{"formula": "Nb19Ge5", "sg": "P2/m", "case": "(102) surface", "xc": "r²SCAN", "surface energy [J/m²]": 2.3}
{"formula": "MnSb7", "sg": "R-3m", "xc": "r²SCAN", "largest atomic moment [μB]": 4.13, "magnetisation [T]": 0.22, "size of the spin polarisation at Fermi level [%]": 38, "lead of parallel spins over the best other order [meV per magnetic atom]": 88}
{"formula": "In3As2P", "sg": "P3m1", "xc": "r²SCAN+rVV10", "volume [Å³ per atom]": 27}
{"formula": "ScSbTe", "sg": "P4/nmm", "xc": "r²SCAN, intrinsic part, bands filled at 300 K", "remark": "two meshes differ by 23", "spin Hall conductivity in r2SCAN with the spin along its own flow [ħ/e S/cm]": 21}
{"formula": "lanthanum tritelluride (LaTe3)", "sg": "Cmcm", "case": "(010)-oriented surface", "xc": "r²SCAN", "surface energy [J/m²]": 0.0}
{"formula": "Hf6InSb", "sg": "Pm-3", "case": "spin-orbit: if heavy", "xc": "Eliashberg theory (on r²SCAN's linear response, with PBEsol's spin-orbit correction)", "superconducting temperature by isotropic Eliashberg theory [K]": 4.6, "superconducting temperature by anisotropic Eliashberg theory in r2SCAN, with any correction for spin-orbit coupling [K]": 5.0, "electron-phonon coupling λ": 0.88, "logarithmic mean energy of the phonons that couple in r2SCAN, with any correction for spin-orbit coupling [meV]": 9.0, "Sommerfeld coefficient γ in r2SCAN, with any correction for spin-orbit coupling [mJ/(mol K²)]": 36.72, "London penetration depth without defects in r2SCAN, with any correction for spin-orbit coupling [nm]": 75}
{"formula": "Ca4LaBiTa2O12 (100)", "sg": "P1", "xc": "r²SCAN", "surface energy [J/m²]": 1.2}
{"formula": "Bi4Si3O12", "sg": "I-43d", "xc": "MPB, on r²SCAN+rVV10 with the gap of HSE06", "shortest wavelength at which a waveguide's dispersion is anomalous [nm]": 632}
{"formula": "spinel cadmium thioaluminate", "sg": "Fd-3m", "lab value": "density 3.65 g/cm³ (spinel, high-pressure phase, made at 4.5 GPa and 400 C, X-ray density); CdAl2S4 (I-4): band gap 3.94 eV (single crystal, 85 K, transmittance and reflectance); CdAl2S4 (tetragonal, I-4): band gap 4.2 eV (approximate)", "xc": "HSE06", "computed least direct gap [eV]": 3.55, "computed band gap with spin-orbit coupling [eV]": 3.50, "density [g/cm³]": 3.59, "energy above competing phases [meV/atom]": 15}
{"formula": "Pb7Sb2F20", "sg": "P-1", "xc": "r²SCAN", "electronic permittivity": 3.12}
{"formula": "Dy2Ge6Se9", "sg": "P-31m", "xc": "r²SCAN+rVV10", "energy of formation [eV per atom]": -0.7}
{"formula": "La8LuSc5Al2O24", "sg": "P-1", "xc": "r²SCAN", "computed band gap [eV]": 4.5}
{"formula": "trifluorosulfonium tetrafluoroborate ((SF3)(BF4))", "sg": "P3", "xc": "r²SCAN+rVV10", "net moment [μB per atom]": 0.0}
{"formula": "iron tetrafluoride (FeF4)", "sg": "I4_1/a", "xc": "HSE06", "net moment [μB per atom]": 0.0}
{"formula": "Bi4GeO7Te", "sg": "Pmc2_1", "xc": "r²SCAN", "volume [Å³ per atom]": 17}
{"formula": "CsBaBi", "sg": "P4/nmm", "xc": "r²SCAN", "density [g/cm³]": 4.76, "energy above competing phases [meV/atom]": 32, "cohesive energy [eV/atom]": 2.56}
{"formula": "Ir2Si3Te", "sg": "P2_1", "xc": "HSEsol", "volume [Å³ per atom]": 17}
{"formula": "CuPt2AuO6", "sg": "Cmmm", "xc": "r²SCAN+U", "volume [Å³ per atom]": 12}
{"formula": "Sc3HfIr8Al4", "sg": "Pm-3m", "xc": "r²SCAN", "bulk modulus [GPa]": 217}
{"formula": "ScZrV2O6", "sg": "R3", "xc": "r²SCAN", "shear modulus [GPa]": 84, "Young's modulus [GPa]": 220}
{"formula": "TiNiSb", "sg": "F-43m", "xc": "LDA", "energy of formation [eV per atom]": -0.6}
{"formula": "Ni2AlTe", "sg": "P4/nmm", "xc": "r²SCAN+rVV10", "remark": "the magnetic order is undecided", "net moment [μB per atom]": 0.0}
{"formula": "NaSrBi", "sg": "P-62m", "xc": "r²SCAN", "energy of formation [eV per atom]": -0.9}
{"formula": "Au3SbS3", "sg": "R3c", "case": "temperature: 600, bands: hse06, carriers: electrons, doping: 19", "xc": "AMSET without the carriers' screening of phonons (r²SCAN's bands fitted to HSE06's, with spin-orbit coupling)", "Seebeck coefficient with 10¹⁹ electrons per cm³ at 600 K by AMSET [μV/K]": -422, "peak power factor with electrons at 600 K by AMSET [μW/(cm K²)]": 30.3, "peak power factor with electrons at 600 K by AMSET along the best axis [μW/(cm K²)]": 39.9, "ratio of the best axis's peak power factor with electrons at 600 K by AMSET to the worst axis's at that doping": 1.6, "peak figure of merit with electrons at 600 K for an assumed lattice": 1.13}
{"formula": "Mg3ZnSb8", "sg": "C222", "xc": "r²SCAN+rVV10", "bulk modulus [GPa]": 36}
{"formula": "SrOs3PtSb12", "sg": "R-3", "xc": "HSE06", "computed least direct gap [eV]": 0.58}
{"formula": "Mg14Ti7O12N9", "sg": "P3m1", "xc": "r²SCAN, for the best-conducting or the mean polarisation", "energy of the lowest plasmon for the best-conducting or the mean polarisation [eV]": 1.75}
{"formula": "B1 lead telluride", "case": "spin-paired calculation", "lab value": "PbTe (Fm-3m): shear modulus 21.1 GPa (300 K, ultrasonic pulse-echo), Young's modulus 54.1 GPa (300 K, from measured sound speeds, ultrasonic pulse-echo)", "xc": "r²SCAN+rVV10", "shear modulus [GPa]": 27.5, "Young's modulus [GPa]": 68.4}
{"formula": "LaAcAl2O6", "sg": "Fm-3m", "xc": "HSE06", "net moment [μB per atom]": 0.0}
{"formula": "BaZnBe2(BO3)2F2", "sg": "P-3", "xc": "HSE06", "volume [Å³ per atom]": 10}
{"formula": "Pt2VO6", "sg": "C2/m", "xc": "r²SCAN+U", "shear modulus [GPa]": 67, "Young's modulus [GPa]": 181}
{"formula": "marcasite ruthenium diphosphide", "lab value": "optical gap 0.8 eV (300 K, direct)", "xc": "HSE06", "computed band gap [eV]": 1.1}